Calculated properties

revPBE gives NbTaC<sub>2</sub> (space group P-6, hexagonal) a volume of 12.4 Å³/atom.
DFT-PBEsol gives Zr<sub>3</sub>TiO<sub>8</sub> (space group P-4m2, tetragonal) (remark: doubtful: it includes the strain energy of another functional's geometry) a formation energy of -3.37 eV/atom.
PET-MAD-S 1.6 (machine-learned potential) gives niobium diarsenide (space group Pa-3, cubic) an energy relative to the C2/m structure of 636.7 meV/atom.
DFT-PBEsol predicts that Sn<sub>2</sub>Au<sub>3</sub>Pd<sub>3</sub> (space group Pmm2, orthorhombic) has a density of 14.06 g/cm³, a mean distance to the nearest neighbour of 2.818 Å, a lattice constant a of 4.648 Å, a lattice constant b of 5.876 Å, a lattice constant c of 4.961 Å and a mean distance from the Au site to its 12 nearest neighbours of 2.891 Å.
EAM (force field) gives Ag<sub>3</sub>Au (space group Pmmn, orthorhombic) (-1.2% uniaxial strain along [010]) an energy relative to the unstrained cell of 1.041 meV/atom and a uniaxial stress, positive in tension of -1.653 GPa.
DFT-PBEsol predicts that NaLaTi2O6 (space group P4/mmm) (+1.2% uniaxial strain along [010]) has an energy relative to the unstrained cell of 1.216 meV/atom and a uniaxial stress, positive in tension of 3.030 GPa.
MACE-MPA-0 (machine-learned potential) gives ZnCdSeS (space group Pmm2, orthorhombic) (-3% biaxial strain in the (001) plane) an energy relative to the unstrained cell of 8.122 meV/atom and a mean in-plane stress, positive in tension of -1.819 GPa.
DFT-PBEsol gives yttrium tantalate (space group P-4m2, tetragonal) (at 6 GPa) a volume of 10.9 Å³/atom. In experiments on YTaO4 (P2/c) at ambient pressure, the volume is 12.25 Å³/atom (diffraction).
DFT-PBE gives SnTaS<sub>3</sub>Se (space group P3m1, trigonal) a density of states within about 0.2 eV of the Fermi level of 0.344 states/eV per atom.
HSE06@PBE predicts that MgPbSe<sub>2</sub> (space group R3m, rhombohedral) has a computed band gap of 1.97 eV.
DFT-PBE gives Sc<sub>2</sub>LiNaTe<sub>4</sub> (space group P4/mmm, tetragonal) a volume of 26.6 Å³/atom.
rev-vdW-DF2 predicts that In<sub>3</sub>NSb<sub>2</sub> (space group Immm, orthorhombic) has a lattice constant a of 3.282 Å, a lattice constant b of 5.357 Å, a lattice constant c of 15.96 Å, a density of 7.123 g/cm³ and a mean distance to the nearest neighbour of 2.586 Å.